Simulation summary

| Formula | Space group | System | Method | Remark | Result | observed |
|---|---|---|---|---|---|---|
| barium uranate (BaUO$_4$) | I4$_1$/a, No. 88 | (114) surface | r2SCAN+rVV10 | - | valence band maximum below the vacuum level 4.93 eV | - |
| CsPt$_5$GaSb$_2$ | P4/mmm, No. 123 | (001) surface | r2SCAN+rVV10 | - | surface energy 0.39 J/m2 | - |
| Ta | Im-3m | (211) surface | r2SCAN | - | vacuum work function 3.94 eV | work function 4.352 eV (bcc, single crystal, (211) face) |
| Tl$_2$Cd$_2$O$_3$ | C2/m, No. 12 | (001) surface | r2SCAN+rVV10 | - | valence band maximum below the vacuum level 5.04 eV | - |
| CaAuSb | P6$_3$mc, No. 186 | (10$\bar{1}$2) surface | r2SCAN+rVV10 | - | surface energy 0.79 J/m2 | - |
| YOs$_2$B$_2$ | Fddd, No. 70 | (111) surface | RPBE | - | RPBE E$_{ads}$(N$_2$, molecular) -1.08 eV | - |
| Rb$_{10}$Cd$_2$O$_7$ | P$\bar{1}$, No. 2 | - | r2SCAN | - | formation energy from the elements -1.16 eV per atom | - |
| Cr23C6-type Co$_{23}$B$_6$ | - | - | r2SCAN | - | cell volume per atom 9.6 Å³ per atom | volume 9.87 Å³/atom (diffraction) |
| Ba$_2$PCl | R$\bar{3}$m, No. 166 | - | HSE06 | - | computed minimum direct band gap 1.83 eV | - |
| WOSe$_3$ | P2/c, No. 13 | - | HSE06 | - | computed bandgap 0.39 eV | - |
| NV⁻ in (−2, +2, +2)%-strained diamond with germanium impurities in the cap and back positions and a ¹³C isotope fraction of 0.57% | - | - | VASP (PBE) and PyCCE | - | nuclear spin memories per defect 0.166; T$_2$,Ramsey 4.23 µs; spin-echo coherence time 1.69 ms | - |
| lithium-doped ZnTe with a dopant concentration of 10^16.9 cm⁻³, grown at 650 °C and anion share 1 | - | - | VASP (PBEsol) | in holes, at the solubility limit | base-10 logarithm of the doping limit per cm³ 20.10 | - |
| neutral OV in zinc-blende SiC at a lattice strain of (+0.4, +0.4, 0)% | - | - | r2SCAN with broken-symmetry determinants | - | singlet–triplet gap (E$_S$ − E$_T$) 0.21 eV | - |
| MgRh6As4 | P-6m2 | - | PBE | - | formation energy from the elements -0.52 eV per atom | - |
| Sc$_2$CBr$_2$ | R$\bar{3}$m, No. 166 | - | r2SCAN+D4 | - | net magnetic moment μ 0.00 Bohr magnetons per atom | - |
| CoNi$_2$Cu$_2$ | I4/mmm, No. 139 | - | r2SCAN | the magnetic order is undecided | net magnetic moment μ 0.00 Bohr magnetons per atom | - |